crystal, space group, case, experiment, theory, remark, result
InSbTeSe, Ima2, on the lattice of InGaTeSe, -, r2SCAN, -, average nearest-neighbor distance 2.846 Å; average distance from the Sb site to its 4 nearest neighbors 3.167 Å
Pb3HgMgTe5, R3m, +2.4% uniaxial strain parallel to [0001], -, PET-OMat-S (machine-learned potential), -, V/N 32.7 Å³ per atom
ordered Sn0.5Ge0.5Se, -, "atomically thin sheet, +3.2% in-plane uniaxial strain perpendicular to the shortest lattice vector", -, PBE, -, "elastic strain energy 1.187 meV/atom; σ_2D (uniaxial, tensile positive) 0.283 N/m"
WNb2C3, P-3m1, -, -, revPBE, -, theoretical electronic band gap 0.00 eV
BaSr2Nb3O9, P4/mmm, (110) in-plane biaxial strain of +2.4%, -, PBEsol, -, density of states within about 0.4 eV of the Fermi energy 0.246 states/eV per atom; average in-plane stress (tensile positive) 6.995 GPa
In3As2Sb, I-4m2, -, -, PW91, -, V/N 31.4 Å³ per atom
Sc2InAlO6, R3, -, -, PBE, -, wavenumber of the lowest-lying optical phonon at the Brillouin zone centre (negative if imaginary) 155.6 cm⁻¹
YCo6Ge6, Cmcm, -, -, PBE, -, enthalpy of formation -0.34 eV per atom
cubic perovskite lead titanium oxide, -, -, PbTiO3 (P4mm): volume = 12.63 Å³/atom (diffraction), PBE+U, -, V/N 12.7 Å³ per atom
MgScAlO4, R3m, "uniaxial strain ∥ [11-20]: +1.6%, transverse dimensions constant", -, PBEsol, -, average nearest-neighbor distance 1.934 Å; shortest bond length from Mg to its first coordination sphere 1.961 Å; longest Mg–X distance (X = first-shell neighbor) 1.991 Å
MnVP2, P-3m1, -, -, PBE, -, total magnetic moment per atom 0.40 μB per atom
CuGaSiO4, Cc, (001) in-plane biaxial strain of -1%, -, r2SCAN, -, hole eff. mass (directional harmonic avg.) 6.502 m_0; elastic strain energy 1.324 meV/atom; average in-plane stress (tensile positive) -1.927 GPa
EuPt2In6Al, I4/mmm, -, -, PBE+U, -, V/N 23.6 Å³ per atom
BiPb2TaO6, Pmm2, -, -, PBEsol, -, calculated density 8.952 g/cm³; average nearest-neighbor distance 2.080 Å; lattice parameter a 3.903 Å; b lattice parameter 7.929 Å; cell parameter along the c axis 5.396 Å; average distance from the Bi site to its 6 nearest neighbors 2.421 Å
BaZnAsF, P4/nmm, -, -, LAK, -, V/N 22.2 Å³ per atom
Ruddlesden-Popper strontium orthotitanate, -, (100) in-plane biaxial strain of -0.75%, -, PBEsol, -, theoretical smallest valence-to-conduction band gap at the same k-point 2.139 eV
GeSiN2O, Cm, "+3% biaxial strain in the (001) plane, other dimensions held", -, PBE, doubtful, elastic strain energy 21.06 meV/atom
BaSrZr2S6, P-6m2, -, -, revPBE, doubtful: it includes the strain energy of another functional's geometry, enthalpy of formation -1.64 eV per atom
PZT 50/50, Amm2, (001) in-plane biaxial strain of +1.5%, -, PBEsol, -, V/N 13.8 Å³ per atom
ReO3-type tungstic oxide, -, -2% uniaxial strain parallel to [001], "unstrained WO3 (P21/c): smallest direct gap = 3.5 eV (direct optical gap, photoelectrochemical)", HSE06@PBE, -, theoretical smallest valence-to-conduction band gap at the same k-point 3.201 eV
ordered Cd0.75Zn0.25Te, Cm, (001) in-plane biaxial strain of -3%, -, PET-OMAD-S (machine-learned potential), -, V/N 31.7 Å³ per atom
δ′-NbN, P63/mmc, -1% biaxial strain in the (0001) plane, -, PET-OMat-S (machine-learned potential), without LO-TO splitting, highest-frequency Γ mode without LO–TO splitting 649 cm⁻¹
Ge3C2, Imm2, at p = 16 GPa, -, LDA, -, V/N 12.3 Å³ per atom
NaAuClBr, R3m, -, -, MACE-MPA-0 (machine-learned potential), -, second-order elastic constant C44 1.41 GPa